Compound & Symmetry & System & Functional & Remark & Calculated smallest direct gap [eV] & lab value \\
\hline
PbFCl-type PbFI & - & atomically thin sheet, 1L & DFT-PBEsol & - & 2.696 & - \\
M-YTaO$_4$ & C2/c, No. 15 & - & revTPSS & - & 4.287 & band gap 5.0 eV (transmittance) \\
GaBP$_2$ (11$\bar{2}$0) & R3m, No. 160 & film thickness 7.0 Å & GLLB-SC & - & 1.851 & - \\
K$_5$Ba$_2$Sb$_3$ & I4/mmm, No. 139 & - & HSEsol & - & 1.054 & - \\
orthorhombic tridymite (SiO$_2$) & C222$_1$, No. 20 & (110) surface, film thickness 13.2 Å & HSE06@PBE & - & 3.466 & bulk SiO2 (P42/mnm): optical gap 8.75 eV (single crystal, 290 K, optical absorption threshold) \\
GeSnO$_4$ (010) & Cmmm, No. 65 & film thickness 9.8 Å & DFT-PBE & - & 1.008 & - \\
2H-SiC (10$\bar{1}$0) & - & 16.0 Å slab, dangling bonds saturated with H & WC & - & 2.817 & bulk SiC (cubic, F-43m): smallest direct gap 6.0 eV (300 K) \\
In$_4$TeSe$_2$S & Pm, No. 6 & atomically thin sheet, 1L & PBE0@PBE & - & 2.823 & - \\
KF & - & (001) film, about 14 Å thick & DFT (LDA) & - & 5.301 & - \\
KMo3Te3 & P63/m & (0001) surface, 4.6 Å film & DFT-PBE & doubtful: the gap is so narrow that the bands may be crossed or inverted & 0.073 & - \\
WZ AlAs (11$\bar{2}$0) & - & film thickness 4.0 Å & PBE0@PBE & - & 3.540 & bulk AlAs (zincblende, F-43m): smallest direct gap 2.95 eV (300 K) \\
SbBr$_3$ & C2/m, No. 12 & atomically thin sheet, 2-layer & HSE06@PBE & - & 3.126 & - \\
B1 RbCl (001) & - & film thickness 9.8 Å & DFT-HSE06 & - & 5.959 & bulk RbCl (NaCl structure, Fm-3m): band gap 8.5 eV \\
SnSiS$_2$Se$_2$ & Pm, No. 6 & atomically thin sheet, 2-layer & revPBE+D3(BJ) & doubtful: the gap is so narrow that the bands may be crossed or inverted & 0.610 & - \\
BiSbS3 & Cm & sheet, 1 layer & DFT-HSE06 & - & 2.167 & - \\
Ge & P43212 & (001) surface, 10.5 Å film, hydrogen-capped & DFT (LDA) & - & 1.336 & - \\
α-GeSe & Pnma & sheet, 2 layers & DFT-r2SCAN & - & 1.235 & GeSe (Pnma): smallest direct gap 1.52 eV (nanostructure, 4 layers, diffuse reflectance) \\
GaAlSb$_2$ (010) & Pmc2$_1$, No. 26 & film thickness 15.0 Å & HSE06@PBE & - & 1.279 & - \\
CdZnS$_2$ (11$\bar{2}$0) & P3m1, No. 156 & film thickness 5.9 Å & HSE06@PBE & - & 3.333 & - \\
WSSe & P$\bar{3}$m1, No. 164 & atomically thin sheet, 5-layer & PBE0@PBE & - & 2.873 & WSSe (alloy, P63/mmc): optical gap 1.77 eV (1 layer, micro-photoluminescence peak) \\
Ga$_3$PAs$_2$ (010) & Imm2, No. 44 & film thickness 12.0 Å & DFT-HSE06 & - & 1.980 & - \\
CuPt-type InAlP$_2$ (11$\bar{2}$0) & - & film thickness 8.1 Å & HSE06@PBE & - & 2.421 & In0.5Al0.5P (zincblende random alloy, F-43m): smallest direct gap 2.6 eV (film, low-temperature optical absorption) \\
InGaSe$_2$ & Cm, No. 8 & - & PBE0@PBE & - & 1.715 & - \\
InGaN$_2$ (11$\bar{2}$0) & P3m1, No. 156 & film thickness 6.7 Å & DFT-PBEsol & - & 0.962 & In0.5Ga0.5N (alloy, wurtzite, P63mc): band gap 1.75 eV (film, 295 K, optical absorption) \\